According to GGA-PBEsol, ordered Hf0.25Ti0.75 (P6_3/mmc, hexagonal) has a ΔHf of 0.0 eV per atom.

At the GGA-PBEsol level, a 2D sheet of Bi3SbTeSe5 shows a ΔHf of -0.3 eV per atom.

According to r2SCAN+D3(BJ), TaSnS3Se (Pm, monoclinic) has a ΔHf of -0.8 eV per atom.

According to rev-vdW-DF2, CdMnCl4 (P2/m, monoclinic) has a ΔHf of -1.2 eV per atom.

According to GGA-PBEsol, Al2CTe (R3m) (remark: doubtful: it includes the strain energy of another functional's geometry) has a ΔHf of 0.1 eV per atom.

According to GGA-PBEsol, BaSrF2ClI (Pm, monoclinic) has a ΔHf of -3.1 eV per atom.

At the GGA-PBEsol level, beta-silicon nitride (P6_3/m, hexagonal) (remark: doubtful: it includes the strain energy of another functional's geometry) shows a ΔHf of -1.3 eV per atom. As measured, it has a formation enthalpy of -828 kJ/mol (powder, 298.15 K, fluorine combustion calorimetry).

At the LAK level, SnGeBi2Sb2Te8 (C2/m, monoclinic) (remark: doubtful: it includes the strain energy of another functional's geometry) shows a ΔHf of 0.1 eV per atom.

At the MACE-MPA-0 (machine-learned potential) level, Nb4CN3 (Pm-3m, cubic) shows a ΔHf of -0.8 eV per atom.

At the vdW-DF-cx level, MoSi2-type Au2Al shows a ΔHf of -0.3 eV per atom. Experiment gives Au2Al (phase not stated) a formation enthalpy of -25 kcal/mol (298 K).

According to GGA-PBE, Pt4GeSi3 (Pm) has a ΔHf of -0.6 eV per atom.

According to optB88-vdW, Ta2WS6 (Cm, monoclinic) (remark: doubtful: it includes the strain energy of another functional's geometry) has a ΔHf of -1.2 eV per atom.

According to r2SCAN+rVV10, rhombohedral antimony selenide (remark: doubtful: it includes the strain energy of another functional's geometry) has a ΔHf of -0.3 eV per atom. Experiment gives Sb2Se3 (Pnma) a formation enthalpy of -30.5 kcal/mol (298 K, high-temperature calorimetry).

According to PBE+D3(BJ), HgZn7Se8 (Pm) (remark: doubtful: it includes the strain energy of another functional's geometry) has a ΔHf of -0.6 eV per atom.

According to PET-OMat-S (machine-learned potential), Sr4PdPb (Pmn2_1, orthorhombic) has a ΔHf of -0.4 eV per atom.

According to r²SCAN, TaNb3C2N2 (Pm, monoclinic) (remark: doubtful: it includes the strain energy of another functional's geometry) has a ΔHf of -0.8 eV per atom.